Computed values

Q: What does PET-OMAD-S (machine-learned potential) give for HfNbTi2N4 (space group Cmmm)?
A: The average volume per atom is 10 Å^3/atom.

Task: estimate the hybrid DFT (HSE06) result for ordered Mg0.2Zn0.8Se (space group I-4m2).
Answer: average volume per atom 24 Å^3/atom

Q: What does PET-MAD-S 1.6 (machine-learned potential) give for Ge2Si (space group P-3m1) (-0.75% biaxial strain in the (0001) plane)?
A: The average volume per atom is 22 Å^3/atom.

Task: estimate the N12 result for Ru3PtAl4 (space group Pmmm).
Answer: average volume per atom 13 Å^3/atom

Q: What does DFT (PBEsol) give for ScZrW4 (space group F-43m) (-2.25% biaxial strain in the (111) plane)?
A: The average volume per atom is 18 Å^3/atom.

Task: estimate the r²SCAN+D3(BJ) result for TiPt3S8 (space group P-3m1).
Answer: average volume per atom 19 Å^3/atom

Q: What does HISS give for AuAgCu2 (space group P4/mmm)?
A: The average volume per atom is 15 Å^3/atom.

As measured, SrO2 (I4/mmm) at ambient pressure has a volume of 13.76 Å³/atom (diffraction).
Task: estimate the DFT (PBEsol) result for SrO2 (space group Immm) (at a pressure of 2.5 GPa).
Answer: average volume per atom 15 Å^3/atom